Computed values

Task: estimate the WC result for HgSbTe2 in Amm2, no. 38.
Answer: calculated band gap E_g 0.00 eV

Task: estimate the HSE result for PbCd2SSe2 in Imm2, no. 44.
Answer: calculated band gap E_g 1.73 eV

Q: What does HISS+SOC give for Cs2AgAuS2 (cesium silver gold sulfide) in Pmma, no. 51?
A: The calculated band gap E_g is 1.21 eV.

Q: What does PBEsol+DMFT give for Co4ZnAl3 intermetallic in P4/mmm, no. 123?
A: The calculated band gap E_g is 0.00 eV.

Task: estimate the PBEsol+DMFT result for MoFeIrPb intermetallic in R3m, no. 160 (using the MoFeIrGe cell parameters).
Answer: calculated band gap E_g 0.00 eV

Task: estimate the r²SCAN result for Ti4InCN2 in P-6m2, no. 187.
Answer: calculated band gap E_g 0.00 eV

Q: What does GGA-PBEsol give for InGa2AlAs4 in I-4?
A: The calculated band gap E_g is 0.55 eV.

Q: What does r²SCAN0 give for C8H4Cr2S8P2 in Cmce?
A: The calculated band gap E_g is 2.83 eV.

Q: What does HSE give for Ni3Ag2In in C2 (at 5 GPa)?
A: The calculated band gap E_g is 0.00 eV.

Task: estimate the r²SCAN result for rhombohedral perovskite LaCuO3 (-2% axial strain in the [0001] direction).
Answer: calculated band gap E_g 0.00 eV

Task: estimate the HSE result for Tl2SeCl4Br2 in I4/mmm, no. 139.
Answer: calculated band gap E_g 2.88 eV

Q: What does HSEsol give for AlGa2N3 (aluminum gallium nitride) in Cmc2_1, no. 36 (using the AlIn2N3 cell parameters)?
A: The calculated band gap E_g is 2.34 eV.
When AlGa2N3 (alloy, P63mc) is measured, the band gap is 4.09 eV (film, photoluminescence peak).

Task: estimate the TASK result for Ba2SnTe3 (barium tin telluride) in C2/c, no. 15 (at p = 3 GPa).
Answer: calculated band gap E_g 2.19 eV

Task: estimate the GGA-PBEsol result for TaMoSi3C5 in R3m.
Answer: calculated band gap E_g 0.00 eV

Q: What does HSE give for Sr2AlNbO6 (strontium aluminum niobium oxide) in P4/mmm, no. 123 (+2% [001] uniaxial strain, lateral dimensions fixed)?
A: The calculated band gap E_g is 1.94 eV.

Task: estimate the HSEsol result for Re3VS6Se2 in P3m1, no. 156.
Answer: calculated band gap E_g 0.00 eV